Calculated properties

BN [F-43m], +1.6% (110) biaxial strain; GFN1-xTB (tight binding); mean atomic volume: 6 Å^3/atom; vs measured: unstrained BN (F-43m): volume 5.91 Å³/atom (diffraction)
CaLa2PtN [P4/mmm]; HSE06; lowest zone-center optical phonon frequency (negative if imaginary): -46.28 1/cm
Ca₃S₂Se [P-3m1], -3.6% (10-10) biaxial strain; PET-MAD-S 1.6 (machine-learned potential); energy difference ΔE with respect to the unstrained lattice: 23.80 meV per atom; half-trace of the in-plane stress tensor (compression negative): -4.590 GPa
WCo5 [P-62m]; r²SCAN (remark: without LO-TO splitting); highest Γ-point phonon frequency: 268 1/cm
AlBNP [P3m1], -1% uniaxial strain parallel to [1-100]; DD-PBE0; calculated direct band gap: 2.151 eV
ZrAuAl₂ [P4/mmm]; HSE06; single-crystal elastic constant C13: 83.65 GPa; single-crystal elastic constant C33: 193.0 GPa; single-crystal elastic constant C44: 77.40 GPa; ν (Hill average): 0.269; speed of sound (longitudinal, polycrystalline): 5.152 km/s; shear sound speed (polycrystalline): 2.898 km/s
CoRh₂In [Fm-3m]; HSE06; mean atomic volume: 15 Å^3/atom
MgCd₂Zn₂O₅ [R3m], -2% (10-10) biaxial strain; AM05; calculated band-gap energy: 0.3 eV
ZnInGa₃ [Cm]; PET-OMAD-S (machine-learned potential); VRH shear modulus G: 14.86 GPa; isotropic Young's modulus in the Voigt–Reuss–Hill (VRH) scheme: 40.90 GPa; ν (Hill average): 0.377; speed of sound (longitudinal, polycrystalline): 3.337 km/s; shear sound speed (polycrystalline): 1.485 km/s; elastic Debye temperature θD: 186.3 K
RuNiAl₂ [Cmmm]; MACE-MPA-0 (machine-learned potential); mean atomic volume: 13 Å^3/atom
Ba2BiSbO6 [C2/m], +3% uniaxial strain along [100]; BLYP+D3; mean atomic volume: 17 Å^3/atom; vs measured: unstrained Ba2BiSbO6 (C2/m): volume 15.54 Å³/atom (diffraction)
LaRh₂Zn₃ [P6/mmm], +1% uniaxial strain parallel to [1-100]; PBEsol (remark: without LO-TO splitting); highest Γ-point phonon frequency: 248 1/cm
KGeO₃ [P4mm]; r2SCAN-L; mean atomic volume: 14 Å^3/atom
YPd₅Si [P4/mmm]; r²SCAN; length of lattice vector a: 4.011 angstrom; c: 7.097 angstrom; ρ: 9.441 g/cm³; average nearest-neighbor distance ⟨dNN⟩: 2.561 angstrom
MgAu₂ZnSn [P3m1]; PET-MAD-S 1.6 (machine-learned potential); lowest zone-center optical phonon frequency (negative if imaginary): 38.88 1/cm
V₅Pt [P-1]; PBEsol; mean atomic volume: 13 Å^3/atom
AuSi [Pnma], with the lattice vectors of AuAl; HSE06; density of states N(E) averaged over approximately EF ± 0.2 eV: 0.333 states/eV per atom
B1 ZnS; HISS; calculated band-gap energy: 1.1 eV; vs measured: ZnS (β (cubic)): band gap 3.6 eV (direct)
In₂Al₄P₅As [P3m1]; PBEsol; incompressibility: 77 GPa
Co₂NiAl₃ [P4/mmm]; EAM (force field) (remark: without LO-TO splitting); highest Γ-point phonon frequency: 298 1/cm
B2 CoGa, biaxially strained by +3% in the (111) plane, cell otherwise fixed; PBEsol; lowest zone-center optical phonon frequency (negative if imaginary): 199.2 1/cm
K₂AuBr₄ [P4/mmm]; optB88-vdW (remark: doubtful: a missing or small moment may come from starting with too little spin, or none); density of states N(E) averaged over approximately EF ± 0.4 eV: 0.300 states/eV per atom
K2CaCl4 [C2/m], +2% biaxial strain in the (010) plane; HSEsol; calculated direct band gap: 6.281 eV
MgC₂ [P4₂/mnm]; rev-vdW-DF2; mean atomic volume: 13 Å^3/atom